First-principles data

compound, space group, system, experimental value, functional, mean atomic volume [Å^3/atom]
cadmium, P6/mmm, -, Cd (P63/mmc): volume = 21.59 Å³/atom (diffraction), PET-OMAD-S (machine-learned potential), 21
PtCoSi4, P4/mmm, -, -, SevenNet-l3i5 (machine-learned potential), 14
BaSrHf₂O₆, P4/mmm, +0.8% isotropic strain within the (001) plane, -, vdW-DF-cx, 14
LiSbSe₂, R3̄m, -, -, PET-MAD-S 1.6 (machine-learned potential), 23
Sn₇Si₅, P3m1, -, -, GFN1-xTB (tight binding), 28
Hg3Zn3S5Se, P3m1, -1% biaxial strain in the (0001) plane, -, Stillinger-Weber (force field), 23
Zn₃HgSTe₃, Pmm2, -, -, LDA, 27
ScLuIn₂O₆, I4̄2m, -, -, r2SCAN, 13
Ca₂GdCo₆Zn₉, P6/mmm, -, -, PBE+U, 16
YScTa₂Ga₄As₄, C222, -, -, MACE-MPA-0 (machine-learned potential), 17
Zn5S3SeTe, C2221, -, -, PBEsol, 21
wurtzite zinc selenide, P6₃mc, -, volume = 22.39 Å³/atom (diffraction), PET-MAD-S 1.6 (machine-learned potential), 23
Pb2SeSO6, Pm, -, -, PBEsol, 15
SiSn, C2/c, -, -, PBE, 27
HfTiSnSiO₈, I4̄m2, -, -, PBEsol, 11
TaNb₂C₃, C2/c, -, -, PET-OMat-S (machine-learned potential), 11
rocksalt sodium bromide, -, -1.2% isotropic strain within the (001) plane, "unstrained NaBr (Fm-3m): volume = 26.65 Å³/atom (305 K, diffraction)", CHGNet 0.3.0 (machine-learned potential), 27
InGaAsSb, Pmm2, +0.75% biaxial strain in the (010) plane, -, PBEsol, 29
AuCo₄In₃, P6̄m2, -, -, MACE-MPA-0 (machine-learned potential), 18
Ti₂MoPtSi₄, Pm, -, -, PBEsol, 14
lacunar spinel Mo₄AlS₈, F4̄3m, pressure: 4.5 GPa, Mo4AlS8 (F-43m) at ambient pressure: volume = 17.65 Å³/atom (diffraction), PBEsol, 17
Ag₂ClBr, Amm2, -, -, PBEsol, 21
HfZr₃N₄, P3̄m1, pressure: 12 GPa, -, MACE-MPA-0 (machine-learned potential), 12
β-quartz germanium dioxide, -, -, GeO2 (P42/mnm): volume = 9.20 Å³/atom (diffraction), LDA, 16